Simulation summary

We ran HSE06 on a (100) slab of ordered Cd₀.₆Zn₀.₄S (about 8 Å thick ({110} on the underlying cubic axes), with Te for the outermost S) and found that its calculated minimum direct band gap is 2.025 eV.
When the α-HGaO₂ (010) surface in Pnma (5.9 Å film) is calculated with PBEsol, the calculated minimum direct band gap is 2.971 eV. Measurements on HGaO2 (α, orthorhombic, Pnma) find an optical gap of 5.27 eV (direct allowed, sol-gel film on quartz annealed at 300 C, UV-VIS absorption).
We ran r2SCAN+D4 on the CsRbHOCl (010) surface in Cm (8.6 Å film) and found that its calculated minimum direct band gap is 3.451 eV.
When the (100) surface of HfFeNiSi2 in I-4m2 (3.7 Å film) is calculated with HISS (remark: doubtful), the calculated minimum direct band gap is 0.560 eV.
When the ordered Mg₀.₂₅Cd₀.₂₅Zn₀.₅Te (112̄0) surface in R3m (11.0 Å film) is calculated with BEEF-vdW, the calculated minimum direct band gap is 1.651 eV.
We ran WC on SrPbSe2 in P4/mmm and found that its calculated minimum direct band gap is 0.809 eV.
We ran rev-vdW-DF2 on the Rb₂PdI₆ (111) surface in Fm3̄m (6.4 Å film) and found that its calculated minimum direct band gap is 0.419 eV.
When the BaGaTaO₅ (110) surface in C2/c (10.7 Å film) is calculated with HSE12, the calculated minimum direct band gap is 5.791 eV.
We ran r2SCAN on CsLiSnCl₆ in P312 and found that its calculated minimum direct band gap is 3.668 eV.
When the SrCaHgP₂ (100) surface in Cmc2₁ (8.5 Å film) is calculated with sX-LDA, the calculated minimum direct band gap is 0.923 eV.
We ran TASK on Ca₂PF in Pmmn and found that its calculated minimum direct band gap is 2.077 eV.
When a two-dimensional structure of ZrSnPtS₆ in Cm (2 layers) is calculated with HSE06, the calculated minimum direct band gap is 2.330 eV and the directional harmonic mean hole mass ⟨1/mh*⟩⁻¹ is 0.505 m_0.
We ran HSE06 on the Ba₂SrIn₂As₄ (010) surface in C2/m (4.3 Å film) and found that its calculated minimum direct band gap is 0.443 eV.
When the (110) surface of HgF2 in Fm-3m (9.8 Å film) is calculated with BEEF-vdW, the calculated minimum direct band gap is 1.295 eV.
When the LiAuH₂ (112̄0) surface in R3̄m (4.7 Å film) is calculated with PBEsol, the calculated minimum direct band gap is 1.828 eV.
When the Ba₂HgSb₂ (100) surface in Cmc2₁ (4.9 Å film) is calculated with HSE06, the calculated minimum direct band gap is 1.570 eV.
We ran LDA+SOC on a two-dimensional structure of TeAsCl in P3m1 (1 layer) and found that its calculated minimum direct band gap is 1.753 eV.
When the BeCdHgS₃ (112̄0) surface in P3m1 (3.9 Å film) is calculated with HSE06, the calculated minimum direct band gap is 3.261 eV.
When the RbScTe₂ (112̄0) surface in P6₃/mmc (6.4 Å film) is calculated with HSE06, the calculated minimum direct band gap is 1.713 eV.
When a sheet of CdI2 in R-3m (3 layers) is calculated with HSE06+D3, the calculated minimum direct band gap is 3.541 eV. As measured, CdI2 (P63mc) has a smallest direct gap of 3.8 eV (at an unstated temperature, by optical reflectivity, on a single crystal).
We ran N12-SX on LaH₂I in P3̄m1 and found that its calculated minimum direct band gap is 3.466 eV and its directional harmonic mean hole mass ⟨1/mh*⟩⁻¹ is 0.942 m_0.
We ran HISS on AgBS₂ in P2₁ and found that its calculated minimum direct band gap is 2.590 eV and its directional harmonic mean hole mass ⟨1/mh*⟩⁻¹ is 1.367 m_0.
When the (11-20) surface of K4CdBi2 in R-3m (9.1 Å film) is calculated with HSE06, the calculated minimum direct band gap is 0.549 eV.
We ran PBEsol+D3 on GaSF in Pnnm and found that its calculated minimum direct band gap is 3.143 eV.